compound	symmetry	case	method	remark	result	experiment
orthorhombic YScGaN3	Imm2, no. 44	-	r2SCAN	-	conduction-band effective mass 0.39 m_e	-
tetragonal YFeBC	P4mm, no. 99	-	PBEsol	-	near-Fermi-level density of states (DOS, window half-width ≈ 0.2 eV) 0.673 states/eV per atom; spin polarization ratio near the Fermi energy -54.65 %; maximum local spin moment 1.377 μ_B	-
cubic ZrPtGe	F-43m, no. 216	-	PBEsol	-	volume 19.2 Å^3/atom	ZrPtGe (Pnma): volume 16.91 Å³/atom (295 K, diffraction)
Hf3ZrO8	Pmm2	at 2 GPa	MACE-MPA-0+D3(BJ) (machine-learned potential)	without LO-TO splitting	highest-frequency Γ mode without LO–TO splitting 707 cm⁻¹	-
Cd8S3Se5	C2/m	-	PET-MAD-S 1.6 (machine-learned potential)	without LO-TO splitting	highest-frequency Γ mode without LO–TO splitting 230 cm⁻¹	-
Si2As2O	Cmc21	-	PBEsol	-	volume 19.8 Å^3/atom	-
hexagonal ordered AlSe0.5S0.5	P-6m2, no. 187	-	LDA	-	theoretical minimum vertical band gap 2.232 eV	-
orthorhombic BaSrZr2O6	Amm2, no. 38	+2% (001) biaxial strain, out-of-plane dimension fixed	PBEsol	-	conduction-band effective mass 0.58 m_e	-
monoclinic ordered Sn0.5625Si0.4375	Cm, no. 8	ε_biax = +1.2% in the (001) plane	LDA	-	volume 26.9 Å^3/atom	-
tetragonal BaCuTeF	P4/nmm, no. 129	-	r2SCAN	-	theoretical E_gap 1.18 eV	band gap 2.3 eV (298 K, bulk sample)
trigonal ordered GaTe0.5Se0.5	P-3m1, no. 164	ε_biax = +2.4% in the (0001) plane	PET-OMAD-S+D3(BJ) (machine-learned potential)	-	E_strain 8.897 meV/atom; mean in-plane normal stress in the tension-positive convention 2.205 GPa	-
trigonal ordered MoS0.5Se1.5	P3m1, no. 156	-	LDA	-	conduction-band effective mass 0.64 m_e	-
rhombohedral IrV3O6	R3m, no. 160	+3% (0001) biaxial strain, out-of-plane dimension fixed	PBE	-	average distance from each atom to its closest neighbor 1.794 Å; minimum first-shell distance around O 1.722 Å; maximum distance from O to its first-shell neighbors 1.899 Å	-
hexagonal Tl3Br2I	P-6m2, no. 187	-	SevenNet-0 (machine-learned potential)	-	ΔEf -0.91 eV/atom	-
monoclinic Ni5ReO8	Cm, no. 8	-	PBE+U	-	ΔEf -1.36 eV/atom	-
CsCl-type caesium iodide	-	under 4 GPa	SCAN	-	conduction-band effective mass 0.44 m_e	CsI (CsCl type, Pm-3m) at ambient pressure: electron mass 0.42 m_e (band mass, not polaron mass)
orthorhombic CaAl2HfO6	Imm2, no. 44	ε_[100] = +2.4%, uniaxial	PBEsol	-	volume 10.0 Å^3/atom	-
monoclinic PdNi3Ge2Si2	Pm, no. 6	-	PBEsol	-	near-Fermi-level density of states (DOS, window half-width ≈ 0.2 eV) 0.300 states/eV per atom	-
trigonal WTa2	P-3m1, no. 164	-	r2SCAN	-	volume 17.2 Å^3/atom	-
rhombohedral ordered ZnS0.6Se0.4	R3m, no. 160	shear strain of +4.5% between the [0001] and [1-100] directions	Stillinger-Weber (force field)	-	E_strain 4.345 meV/atom; shear stress 1.484 GPa	-
rutile hafnium(IV) oxide	-	ε_biax = +1.6% in the (001) plane	LDA	-	volume 12.4 Å^3/atom	unstrained HfO2 (P21/c): volume 11.53 Å³/atom (diffraction)
trigonal CdCu5O6	P3m1, no. 156	-	PBE	-	ρ 5.847 g/cm3; average distance from each atom to its closest neighbor 1.974 Å; length of lattice vector a 3.238 Å; unit cell dimension c 16.45 Å; mean distance d_avg of the 4 nearest atoms from the Cd site 2.193 Å	-
tetragonal KLaSn2O6	I-42m, no. 121	-	MACE-MPA-0 (machine-learned potential)	-	volume 13.6 Å^3/atom	-
hexagonal Sn6SiO8	P6_3mc, no. 186	ε_[0001] = +1%, uniaxial	PBE	-	E_strain 0.235 meV/atom; uniaxial normal stress (compression negative) 0.597 GPa	-
Ti2HfCN2	P3m1	-	RPBE	-	ΔEf -1.33 eV/atom	-
L12 MnPt3	Pm-3m, no. 221	ferromagnetic (111) sheets with alternating magnetization	PBEsol	-	magnetization M 0.00 μB/atom	MnPt3 (Pm-3m): saturation moment per atom 1.01 μB
Al3P2As	P3m1	-	GW (G₀W₀@PBE)	-	theoretical minimum vertical band gap 3.154 eV	-
orthorhombic Au2Cu2In3Sn	Pmm2, no. 25	-	PBE	-	near-Fermi-level density of states (DOS, window half-width ≈ 0.2 eV) 0.332 states/eV per atom	-
trigonal AlBN2	P3m1, no. 156	-	PBEsol	-	average high-frequency dielectric constant 4.952	-
orthorhombic NaSi2N3	Cmc2_1, no. 36	ε_[010] = -1.6%, uniaxial	PBEsol	-	length of lattice vector a 9.535 Å; lattice constant b 5.415 Å; unit cell dimension c 4.898 Å; ρ 3.183 g/cm3; average distance from each atom to its closest neighbor 1.824 Å; minimum first-shell distance around Si 1.683 Å	NaSi2N3 (Cmc21): a = 9.468, b = 5.502, c = 4.878 Å (293 K, diffraction, on the paper's own axes)
tetragonal ordered In0.8Al0.2Sb	I-4, no. 82	-	PBE	-	ΔEf -0.13 eV/atom	-
SrNi2Ge2	I4/mmm	at 6 GPa	AM05	-	volume 16.4 Å^3/atom	-